Simulation summary

SrIn2 (P63/mmc) was studied in PBEsol, where its volume equals 28.6 Å³ per atom.
NiAs-type MgS (P63/mmc) was studied in PBE, where its volume equals 17.9 Å³ per atom. When MgS (Fm-3m) is measured, the volume is 17.61 Å³/atom (diffraction).
C15 Rh2Sr was studied in PET-OMat-S (machine-learned potential), where its volume equals 19.5 Å³ per atom.
Within GFN1-xTB (tight binding), BP (P-6m2) is found to have a volume of 11.0 Å³ per atom. Experiment gives BP (F-43m) a volume of 11.77 Å³/atom (diffraction).
MgO2Zn (P4/mmm) was studied in rigid-ion Morse (force field), where its volume equals 9.3 Å³ per atom.
Within PET-OMAD-S (machine-learned potential), AsTa (I41md) is found to have a volume of 17.1 Å³ per atom.
rock-salt TiN (Fm-3m) was studied in MEAM (force field), where its volume equals 9.6 Å³ per atom. Measurements on it find a volume of 9.49 Å³/atom (diffraction).
Within PET-OMat-S (machine-learned potential), A15 Mo3Ga (Pm-3n) is found to have a volume of 15.2 Å³ per atom. Experiment gives it a volume of 15.05 Å³/atom (2 K, diffraction).
CuBr (Fm-3m) was studied in PBEsol, where its volume equals 18.2 Å³ per atom. In experiments on CuBr (F-43m), the volume is 23.09 Å³/atom (diffraction).
Within PBE, diamond (C) (biaxially strained by -1% in the (001) plane) is found to have a volume of 5.6 Å³ per atom. Experiment gives unstrained C (Fd-3m) a volume of 5.67 Å³/atom (313 K, diffraction).
AuGa2 (Fm-3m) (-1.5% biaxial strain in the (001) plane) was studied in r2SCAN, where its volume equals 18.8 Å³ per atom. Experiment gives unstrained AuGa2 (Fm-3m) a volume of 18.57 Å³/atom (diffraction).
Within r2SCAN, Ge2Rh2Y (I4/mmm) is found to have a volume of 17.4 Å³ per atom. In the lab, it shows a volume of 17.18 Å³/atom (diffraction).